## (001)-oriented Fe2 Mn1 Ni3 surface (P2/m, No. 10), d_slab = 18.2 Å
PET-OMat-S (machine-learned potential) results
surface energy σ: 2.12 J/m²

## TiAl2 (Cmmm), neutral Ti vacancy, 36-atom cell
DFT-PBEsol results
near-Fermi-level density of states (DOS, window half-width ≈ 0.4 eV): 0.511 states/eV per atom

## O4 Sn3 Zn1 (Pmm2, No. 25)
MACE-MPA-0+D3(BJ) (machine-learned potential) results
remark: without LO-TO splitting
highest optical phonon frequency at Γ: 529 cm-1

## (110)-oriented zinc-blende GaN surface, d_slab = 6.4 Å
PET-OMAD-S+D3(BJ) (machine-learned potential) results
surface energy σ: 2.28 J/m²

## (11-20)-oriented ordered AlP0.75As0.25 surface (R3m, No. 160), d_slab = 3.9 Å
DFT-PBE results
surface energy σ: 0.66 J/m²

## (110)-oriented ordered Hf0.5Zr0.5O2 surface (I41/a, No. 88), d_slab = 3.6 Å
PBE0@PBE results
EA: 1.34 eV

## Cl1 N1 Zr1 (R-3m, No. 166), ultrathin sheet, 2 monolayers
PBE+D2 results
computed band gap: 1.84 eV
observed: bulk Cl1 N1 Zr1 (R-3m): band gap 2.5 eV

## (11-20)-oriented Cl4 La1 Rb1 surface (R-3m, No. 166), d_slab = 10.2 Å
DFT (LDA) results
EA: 3.20 eV

## Al8 S1 Se3 Te4, ultrathin sheet
DFT-PBEsol results
CBM effective mass: 0.45 m_0

## (11-20)-oriented hexagonal MoP surface, d_slab = 8.0 Å
DFT-PBE results
near-Fermi-level density of states (DOS, window half-width ≈ 0.2 eV): 0.923 states/eV per atom

## Mn2 Ni1 Pd1 (P4/mmm, No. 123)
DFT-PBEsol results
remark: without LO-TO splitting
highest optical phonon frequency at Γ: 249 cm-1

## Bi1 Ge2 Sb3 Te8 (Pm, No. 6)
HSE06@PBE results
remark: doubtful: the step to a band edge, which was taken from another method's bands, may not hold here
computed band gap: 0.43 eV

## (100)-oriented Nb1 V1 surface (Cmmm, No. 65), d_slab = 8.0 Å
DFT-PBE results
nearest-neighbor distance averaged over all atoms: 2.578 Å
vertical distance between the film's topmost and bottommost nuclei: 6.226 Å
minimum interatomic distance: 2.488 Å

## (001)-oriented ordered Hf0.5Ti0.5O2 surface (P2/c, No. 13), d_slab = 7.6 Å
PBEsol0 results
EA: 3.19 eV

## Si5 Sn1 (P21/m, No. 11)
mBJ results
computed band gap: 0.78 eV

## La3LuO6 (P3m1), (11-20) surface, 3.9 Å film
DFT-PBE results
surface energy σ: 0.81 J/m²

## (11-20)-oriented C1 Cr2 O1 surface (P-6m2, No. 187), d_slab = 8.2 Å
DFT-PBE results
remark: doubtful
surface energy σ: 1.87 J/m²

## Hf1 Mo1 N2 (P-6m2, No. 187)
DFT-PBEsol results
formation enthalpy: -1.04 eV per atom

## Hf2Pd (I4/mmm), Zr substituting for Hf, 25% Zr
DFT-PBEsol results
near-Fermi-level density of states (DOS, window half-width ≈ 0.4 eV): 0.656 states/eV per atom

## Al1 Nb1 O4 (Cmc21, No. 36)
MACE-MPA-0 (machine-learned potential) results
average volume per atom: 12.5 Å^3/atom

## Al3 As3 Ga1 In2 P3 (Cm, No. 8)
PBEsol+D3(BJ) results
remark: doubtful: it includes the strain energy of another functional's geometry
enthalpy of mixing ΔH_mix from the R3m end members AlGaPAs and AlInPAs: -2.030 meV/atom

## Al3 As3 In3 P2 Sb1 (P31m, No. 157), Zn replacing Al, site fraction 1/9
DFT-PBE results
remark: doubtful: it includes the strain energy of another functional's geometry
substitution energy E_sub: 0.87 eV

## (001)-oriented Hf1 O4 Sn1 surface (P21/c, No. 14), d_slab = 8.0 Å
DFT (LDA) results
computed band gap: 2.20 eV

## Mo1 S2, Ta replacing Mo in a sheet, site fraction 1/12
hybrid DFT (HSE06) results
EA: 5.92 eV